First-principles data

[rev-vdW-DF2] orthorhombic dicyanogen [Pbca]: calculated bandgap energy = 4.47 eV
[HSE06] tetragonal ZnRuY2C [P4/mmm], (100) biaxial strain, ε∥ = +2%, ε⊥ = 0: calculated bandgap energy = 0.00 eV
[HSE12s] orthorhombic NiTiHf [Pnma]: calculated bandgap energy = 0.00 eV
[PBEsol] orthorhombic AlGa4P2As3 [Imm2], -2.4% (010) biaxial strain: calculated bandgap energy = 0.81 eV
[HSE06] trigonal V2HfSiC4 [P3m1]: calculated bandgap energy = 0.00 eV
[HSE06@PBE] trigonal PtAg2F6 [P-3m1]: calculated bandgap energy = 3.84 eV
[PBEsol] monoclinic Sc3Se2S2 [C2/m], uniaxial strain ∥ [010]: +2%, transverse dimensions constant: calculated bandgap energy = 0.00 eV
[HSE12] purple plague (AuAl2), +2% uniaxial strain parallel to [110]: calculated bandgap energy = 0.00 eV; vs experiment: unstrained AuAl2 (Fm-3m): band gap = 0 eV (a metal, no gap)
[HSE06] Sr2Ga2Bi [Cmmm], on the lattice of Sr2Sn2Bi: calculated bandgap energy = 0.00 eV
[HSE06] monoclinic HgK2Cl4 [C2/m]: calculated bandgap energy = 3.72 eV
[WC] hexagonal Ni7Hf [P-6m2]: calculated bandgap energy = 0.00 eV
[HSE06] orthorhombic In3PAs2 [Imm2], -0.8% (001) biaxial strain: calculated bandgap energy = 0.70 eV; vs experiment: unstrained In3PAs2 (alloy, F-43m): band gap = 0.7 eV (0 K, transmission edge and photoluminescence)